Calculated properties

Task: estimate the DFT-HSE06 result for Sr2SnGeO6 (No. 148).
Answer: computed VBM–CBM gap 3.0 eV

Task: estimate the DFT-r2SCAN result for GdMg2Cu3 (No. 129).
Answer: maximum on-site magnetic moment 7.12 μ_B, volume magnetization μ_0M 0.00 T, abs(P(E_F)) 0.0 % and ferromagnetic stabilization energy relative to the lowest competing magnetic order -19 meV per magnetic atom

Task: estimate the DFT-r2SCAN result for double perovskite La2ZnPtO6 (gap: HSE06, wavelength: 589, thickness: 500).
Answer: computed Kane energy at the minimum direct band gap 0.00 eV

Q: What does r²SCAN+rVV10 give for CsCr2S2F (No. 123)?
A: The formation energy per atom is -1.4 eV/atom.

Q: What does DFT-r2SCAN give for U4C3As2 (C2/m)?
A: The volume per atom is 19 Å^3/atom.

Task: estimate the DFT-r2SCAN result for Ga2(BO3)F3 (R32).
Answer: density ρ 4.97 g/cm^3 and E_coh per atom 5.15 eV/atom

Task: estimate the DFT-r2SCAN result for CaAuSi (No. 187).
Answer: magnetization M 0.0 Bohr magnetons per atom

Task: estimate the DFT-r2SCAN result for ScHfNiC3 (No. 129).
Answer: formation energy per atom -0.6 eV/atom

Task: estimate the DFT-r2SCAN result for Ba2SeI2 (No. 166).
Answer: formation energy per atom -2.2 eV/atom

Q: What does DFT-r2SCAN give for TaFe3 (No. 115)?
A: The magnetization M is 1.7 Bohr magnetons per atom.

Q: What does DFT-HSE06 give for AgPbOBr (No. 129)?
A: The computed minimum direct energy gap is 2.00 eV.

Task: estimate the DFT-r2SCAN result for RbK2O(NO2) (No. 108).
Answer: formation energy per atom -1.0 eV/atom

Task: estimate the DFT-r2SCAN result for CeMg8Zn (No. 12).
Answer: magnetization M 0.1 Bohr magnetons per atom

Task: estimate the r²SCAN+rVV10 result for Na2ReCl6 (No. 162).
Answer: volume per atom 25 Å^3/atom

Task: estimate the DFT-PBE result for CsCl-type RhGa.
Answer: density ρ 10.24 g/cm^3, decomposition energy (negative if stable) -167 meV atom⁻¹, E_coh per atom 4.84 eV/atom and N(E_F) 0.34 per eV per atom

Q: What does DFT-r2SCAN give for Ni9O8Cl2 (R-3m)?
A: The formation energy per atom is -1.1 eV/atom.

Task: estimate the DFT-r2SCAN result for HgS2O7 (No. 14).
Answer: electronic contribution to the dielectric constant from r2SCAN 2.83

Task: estimate the vdW-DF3-opt2 result for Rb2O (No. 166).
Answer: volume per atom 28 Å^3/atom
Measurements on Rb2O (Fm-3m) find a volume of 25.52 Å³/atom (diffraction).

Q: What does DFT-r2SCAN give for GdPt4In (No. 20) (remark: the magnetic order is undecided)?
A: The maximum on-site magnetic moment is 7.01 μ_B, the volume magnetization μ_0M is 0.75 T, the abs(P(E_F)) is 4 % and the ferromagnetic stabilization energy relative to the lowest competing magnetic order is 0.0 meV per magnetic atom.

Q: What does DFT-r2SCAN give for KW(PO4)2 (No. 12)?
A: The formation energy per atom is -2.3 eV/atom.

Task: estimate the DFT-r2SCAN result for Fe2V2O7 (No. 2).
Answer: computed minimum direct energy gap 0.45 eV

Q: What does r²SCAN+rVV10 give for RbMgRhI6 (No. 74)?
A: The computed VBM–CBM gap is 0.5 eV.

Task: estimate the r²SCAN+rVV10 result for KTiS2 (No. 166).
Answer: volume per atom 21 Å^3/atom

Task: estimate the DFT-r2SCAN result for Y2C2Te (No. 12).
Answer: C p-projected N(E_F) 0.104 per eV per atom of any kind